Calculated properties

In experiments on NaBH4 (P42/nmc), the bulk modulus is 22.2 GPa (tetragonal). When NaBH4 (space group P42/nmc, tetragonal) is calculated with MS2, the compression modulus is 22 GPa.
In experiments on AgInTe2 (I-42d), the smallest direct gap is 1.12 eV (300 K, absorption). We ran CAM-B3LYP on chalcopyrite AgInTe2 (geometry optimized at the r²SCAN+rVV10 level) and found that its calculated smallest direct band-gap energy E_g,dir is 3.22 eV.
When V5Si3 (space group I4/mcm, tetragonal) is calculated with AM05, the spin moment at the V site is 0.00 μ_B.
Experiment gives InN (P63mc) a C33 of 265 GPa (film, grazing-incidence inelastic x-ray scattering), a C44 of 55 GPa (film, grazing-incidence inelastic x-ray scattering) and a C66 of 58 GPa (film, grazing-incidence inelastic x-ray scattering). We ran BEEF-vdW on wurtzite InN and found that its elastic constant C33 is 200 GPa, its elastic constant C44 is 46.6 GPa and its elastic constant C66 is 53.3 GPa.